Computed values

With r2SCAN, we obtain for CaIrGaSn (Cmc2_1) (at a pressure of 0.5 GPa) a volume per atom of 20.5 Å^3/atom.
Calculations on MoIr7 (P-6m2) with PBEsol yield a volume per atom of 14.2 Å^3/atom.
Calculations on CrSe (I-4m2) with PBEsol yield a volume per atom of 20.0 Å^3/atom. Measurements on CrSe (P63/mmc) find a volume of 17.97 Å³/atom (diffraction).
With optB88-vdW, we obtain for YC (P-6m2) a volume per atom of 16.6 Å^3/atom.
With PET-OMat-S (machine-learned potential), we obtain for Cu2FeAlO4 (P-3m1) (+3% biaxial strain in the (10-10) plane) a volume per atom of 10.9 Å^3/atom.
Calculations on Si2C3 (R3m) with GFN1-xTB (tight binding) (remark: doubtful: it relaxed to a cell whose proportions differ from the given one's by over 8%) yield a volume per atom of 10.5 Å^3/atom.
With PET-OMat-S (machine-learned potential), we obtain for InF3 (R-3c) (-1.5% biaxial strain in the (0001) plane) a volume per atom of 15.8 Å^3/atom. Experimentally, unstrained InF3 (R-3c) has a volume of 15.19 Å³/atom (diffraction).
Calculations on Mg2ScPd9 (R-3m) (at a pressure of 4 GPa) with r2SCAN yield a volume per atom of 16.5 Å^3/atom.
With MACE-MPA-0 (machine-learned potential), we obtain for LiO (F-43m) a volume per atom of 11.0 Å^3/atom. Measurements on LiO (P63/mmc) find a volume of 8.37 Å³/atom (diffraction).
With PBEsol, we obtain for La5N4As (Immm) a volume per atom of 20.2 Å^3/atom.
With r2SCAN, we obtain for MnTeS2 (R-3m) ((0001) in-plane biaxial strain of -2%) (remark: doubtful) a volume per atom of 21.4 Å^3/atom.
With HSE06, we obtain for Ni6Pd2Sn3Sb (Pmm2) (-0.5% [001] uniaxial strain) a volume per atom of 16.0 Å^3/atom.
Calculations on Au3AgSn3 (Cm) with PBEsol yield a volume per atom of 21.5 Å^3/atom.
Calculations on Ni12AlP3 (P4/mmm) ((100) in-plane biaxial strain of -0.8%) with r2SCAN yield a volume per atom of 10.4 Å^3/atom.
Calculations on Sn3Br4I2 (P-3m1) with r²SCAN+rVV10 yield a volume per atom of 36.2 Å^3/atom.
Calculations on Sr2AgSb (Fm-3m) with PET-OMat-S (machine-learned potential) yield a volume per atom of 31.9 Å^3/atom.
Calculations on ordered Ir3In0.5Al0.5 (P4/mmm) with HSE06 yield a volume per atom of 14.6 Å^3/atom.
With PBEsol, we obtain for LuPt2Ge2 (I4/mmm) a volume per atom of 17.9 Å^3/atom.
Calculations on Ta7Pt6 (R-3m) (-1.5% [11-20] uniaxial strain) with MACE-MPA-0 (machine-learned potential) yield a volume per atom of 16.7 Å^3/atom.
Calculations on LuYMg6 (P4/mmm) with PBEsol yield a volume per atom of 24.3 Å^3/atom.
With r2SCAN, we obtain for cubic La2O3 (Ia-3) a volume per atom of 18.4 Å^3/atom. Measurements on it find a volume of 18.62 Å³/atom (diffraction).
Calculations on IrPd5 (C2/m) with r2SCAN yield a volume per atom of 14.8 Å^3/atom.
Calculations on LaSnO2Br (I4mm) with MACE-MPA-0 (machine-learned potential) yield a volume per atom of 20.9 Å^3/atom.
With PBEsol, we obtain for Cu7In (Fm-3m) a volume per atom of 12.5 Å^3/atom.